α-BeCl2 (Ibam), +4.5% uniaxial strain along [001], other dimensions held; r2SCAN+D3(BJ); theoretical smallest direct gap: 7.351 eV
orthorhombic GeSi2 (Imm2), (001) biaxial strain, ε = +0.8%; GW (G₀W₀@PBE); theoretical smallest direct gap: 1.530 eV
Zn2NBr (Pnma); HSE06@PBE; theoretical smallest direct gap: 3.070 eV; vs measured: Zn2NBr (Pna21): band gap 3.28 eV
Ba2LaTaO6 (C2/m), +2% biaxial strain in the (001) plane, other dimensions held; HSE06@PBE; theoretical smallest direct gap: 5.453 eV
cubic Na3ScI6 (Fm-3m); HSE06; theoretical smallest direct gap: 3.325 eV
half-Heusler TiPtSn, (001) biaxial strain, ε = +1.5%; AM05; theoretical smallest direct gap: 1.447 eV
rhombohedral SnPbSeTe (R3m); rev-vdW-DF2; theoretical smallest direct gap: 0.167 eV
orthorhombic SnWO5 (Pmc21), -1% axial strain in the [001] direction; PBEsol; theoretical smallest direct gap: 1.633 eV